compound; space group; case; functional; remark; result; observed
Cu2Sb-type MnAlGe; P4/nmm; -; DFT-LDA; -; "DOS within ~0.4 eV of E_F 0.595 states/eV per atom; degree of spin polarisation around E_F -24.92 %; max. atomic spin moment m_s 2.132 μ_B"; ordered moment = 1.4 μB (powder, for Mn, neutron diffraction)
FeLiO3; R-3; neutral Li antisite on the Fe site, simulation box of 40 atoms; HSE12s; -; "calculated energy separation between the highest filled and lowest empty states 0.705 eV; total magnetization of the cell 3 μ_B; max. atomic spin moment m_s 3.221 μ_B"; -
GaNb; I4_1/amd; (0 0 1) surface plane, film 4.9 angstroms in thickness; DFT (PBEsol); -; calculated electronic band gap 0.00 eV; -
Cu3NiCo; -; (11-20) film, approx. thickness 7 Å, Ir instead of the outermost Co; DFT (PBEsol); -; "DOS within ~0.2 eV of E_F 0.870 states/eV per atom; degree of spin polarisation around E_F -39.95 %; max. atomic spin moment m_s 1.730 μ_B"; -
SnInPd2Sr; -; (100) film, approximately 9 Å thick, indexed in the unit cell of the ordered structure; DFT (PBEsol); -; "length of lattice vector a 4.606 Å; lattice parameter b 10.74 Å; mean NN distance 2.739 Å; thickness excluding van der Waals radii 7.754 Å"; -
Bi2Sc2La2P; I4/mmm; As atom occupying a Bi lattice site, 1/10 substitution; DFT (PBEsol); -; DOS within ~0.4 eV of E_F 0.879 states/eV per atom; -
SnPt2GeSe2; P2_1; -; DFT-LDA; doubtful: it includes the strain energy of another functional's geometry; E_mix (ref. PtSnSe and PtGeSe, both Pca21) 19.67 meV atom⁻¹; -
FeNi3; R-3m; (11-20) surface plane, film 4.9 angstroms in thickness; PBEsol+DMFT; -; "largest paramagnetic-state d-shell local moment at long times 2.727 μ_B; largest instantaneous d-electron local moment 2.887 μ_B"; -
pyrite-type GeN2; Pa-3; O substituting for N, 1 in 16; mBEEF; -; "calculated widest gap in the density of states around E_F 1.132 eV; calculated energy separation between the highest filled and lowest empty states 1.132 eV"; -
InIr2Ca2; P4/mbm; (1 0 0) surface plane, film 13.7 angstroms in thickness; WC; -; DOS within ~0.2 eV of E_F 0.496 states/eV per atom; -
AlY3; Pm-3m; (1 1 1) surface plane, film 5.4 angstroms in thickness; r²SCAN+rVV10; -; E_vac − E_F 3.64 eV; -
MgZn3SSe3; P3m1; (11-20) surface, 4.0 Å film; r²SCAN+SOC; doubtful: it includes the strain energy of another functional's geometry; specific surface energy 0.35 J/m2; -
Bi2In6Co; P-62m; (10-10) surface plane, film 20.7 angstroms in thickness; r2SCAN meta-GGA; doubtful; DOS within ~0.2 eV of E_F 0.495 states/eV per atom; -
Au2CuTe4; C2/m; (1 1 0) surface plane, film 7.9 angstroms in thickness; HSE06 hybrid DFT; -; calculated electronic band gap 0.00 eV; -
TcCs2Br6; -; (110) film, about 11 Å thick, orientation given in the ordered crystal's axes, with iodine in place of the outermost bromine; DFT (PBEsol); -; E_vac − E_F 5.24 eV; -
NbTa4Hf3C8; Cm; P atom occupying a C lattice site (site 2 of 8), 1/24 substitution; DFT (PBEsol); -; substitution energy 1.09 eV; -
HfTeH2; R3m; As substituting for Te, 1 in 16; r²SCAN+rVV10; doubtful; substitution energy 0.70 eV; -
PdRhScMg; F-43m; (1 1 0) surface plane, film 6.7 angstroms in thickness; HSE06 hybrid DFT; -; calculated electronic band gap 0.00 eV; -
ZrPd6Bi; P4/mmm; Pb substituting for Bi, 1 in 4; vdW-DF-cx; -; DOS within ~0.4 eV of E_F 0.387 states/eV per atom; -
Rh5Ru4; I4/mmm; -; PET-OMAD-S (machine-learned potential); without LO-TO splitting; top zone-centre optical mode 258 cm⁻¹; -
V6PdAl; Pm-3; neutral Pd vacancy, 32-atom cell; DFT (PBEsol); -; DOS within ~0.4 eV of E_F 1.355 states/eV per atom; -
ZrTi6Sb6; P6/mmm; -; PET-MAD-S 1.6 (machine-learned potential); -; V/N 19.9 A^3/atom; -
Cr2CoTe4; -; (001) film, approximately 12 Å thick, indexed in the unit cell of the ordered structure; HSE06 hybrid DFT; -; calculated electronic band gap 0.00 eV; -
Zn3NaKO4; Cm; neutral O vacancy (next to 1 Na and 3 Zn), 27-atom supercell, elemental reference states; HSE06 hybrid DFT; doubtful: it includes the strain energy of another functional's geometry; formation energy E_f 3.97 eV; -